First-principles data

Crystal & Space group & System & experimental value & Method & Remark & Theoretical band gap [eV] \\
\hline
wurtzite AlN & P63mc & - & band gap = 6.02 eV (298 K, direct) & HSE06 & - & 5.62 \\
Mg10Ni5Sc4O21 & C2/m & - & - & HSE06 & - & 5.06 \\
fluorite-type MgF2 & Fm-3m & - & MgF2 (P42/mnm): band gap = 12.2 eV & r2SCAN & - & 7.37 \\
aluminium tetraoxycarbide & No. 36 & - & - & HSE06 & - & 4.71 \\
α-dibismuth trimolybdenum dodecaoxide & - & - & band gap = 2.88 eV & HSE06 & - & 3.69 \\
LiBaTeF & No. 129 & - & - & HSE06 & - & 3.38 \\
Ca$_{7}$Pb$_{2}$Ge$_{7}$F$_{48}$ & No. 1 & - & - & HSE06 & - & 4.89 \\
Mg$_{4}$InSbTe$_{4}$ & No. 4 & - & - & HSE06 & - & 2.32 \\
LiNdSe$_{2}$ & No. 166 & - & - & DD-RSH-CAM & 4f levels left out & 2.35 \\
CaHf$_{2}$O$_{5}$ & No. 63 & - & - & HSE06 & - & 6.38 \\
Bi$_{12}$In$_{19}$GaO$_{48}$ & No. 5 & no spin & - & r²SCANh & - & 3.72 \\
zinc(II) iodide & No. 156 & - & ZnI2 (I41/acd): band gap = 4.75 eV & HSE06 & - & 1.86 \\
Ba$_{12}$Zr$_{9}$Mo$_{2}$O$_{36}$ & No. 166 & - & - & r2SCAN & - & 2.74 \\
ZnAl$_{2}$P$_{2}$S & No. 31 & - & - & HSE06 & - & 2.60 \\
LiCu7Mo3O16(ClO4) & Pm & - & - & HSE06 & - & 3.04 \\
Sr$_{7}$MgBi$_{4}$I$_{4}$ & No. 7 & - & - & HSE06 & - & 1.62 \\
KSbTe & P21/m & - & - & HSE06 & - & 0.27 \\
SrPb2NdGaTi3O12 & P1 & - & - & r2SCAN & 4f levels left out & 2.86 \\
NaTlCu12Al16Th2O48 & Cmmm & - & - & HSE06 & - & 2.58 \\
Sn2SbSe6 & P-31m & - & - & r²SCAN+rVV10 & - & 0.00 \\
Na3Ba4AgTe4F4 & P-42m & - & - & HSE06 & - & 3.17 \\
Rb$_{2}$Sb$_{4}$O$_{11}$ & No. 12 & - & - & HSE06 & - & 3.86 \\
α-GeSe & Pnma & start: r²SCAN & band gap = 1.2 eV (optical) & GW (G0W0 from r²SCAN) & - & 1.19 \\
TaNi2Pd & I4/mmm & - & - & r2SCAN & - & 0.00 \\